Simulation summary

PBEsol+SOC predicts that NbRhSn (F-43m) (-0.75% uniaxial strain along [111]) has a calculated direct gap Eg,dir of 0.793 eV. vdW-DF3-opt1 predicts that cubic RhSiV6 (Pm-3) has a DOS near EF (about ±0.2 eV) of 1.249 states/eV per atom. Measurements on CdO (Fm-3m) find an optical gap of 2.3 eV (direct). r2SCAN0 gives cubic CdO (F-43m) a calculated band-gap energy of 1.9 eV. DFT (PBEsol) gives hexagonal CdOSrTe (P63mc) (with the lattice vectors of SrZnOTe) an ε(0) of 11. r2SCAN meta-GGA gives rhombohedral GaGeTa2 (R3m) a lowest q = 0 optical phonon frequency ν_opt (minus sign if imaginary) of 46.20 1/cm. In experiments on MoSe4W (alloy, P63/mmc), the smallest direct gap is 1.56 eV (optical absorption at room temperature). HISS predicts that monoclinic MoSe4W (Cm) has a calculated direct gap Eg,dir of 1.891 eV. DFT (PBEsol) gives tetragonal AgBaGeMg2 (I4mm) a 300 K lattice-scattering resistivity in the basal plane of 21.71 uOhm cm, an e-ph resistivity at 300 K (I ∥ c) of 17.11 uOhm cm, an electron-phonon mass enhancement parameter λ of 0.272 and a mean free path of electrons at 300 K of 9.706 nm. r2SCAN meta-GGA gives tetragonal AlScZr2 (P4/mmm) a room-temperature resistivity of 56 uOhm cm. GFN1-xTB (tight binding) gives hexagonal C2GeSi (P-6m2) (ε_[11-20] = -1%, uniaxial) an elastic strain energy of 1.741 meV/atom and a tension-positive uniaxial stress of -3.059 GPa. SOGGA gives trigonal Ba2Cd2O2SeTe (P3m1) (remark: doubtful) an ε∞ (isotropic average) of 6.072 and an isotropically averaged refractive index n(λ → ∞) of 2.464. rVV10 predicts that trigonal PtS6Zr2 (P-3m1) (uniaxial ε_[1-100] = +3%, ε⊥ = 0) (remark: without LO-TO splitting) has a highest Γ-point phonon frequency of 327 1/cm. PET-OMAD-S (machine-learned potential) predicts that hexagonal AgAl3Ge2Sc3 (P-62m) has a lowest q = 0 optical phonon frequency ν_opt (minus sign if imaginary) of 97.97 1/cm.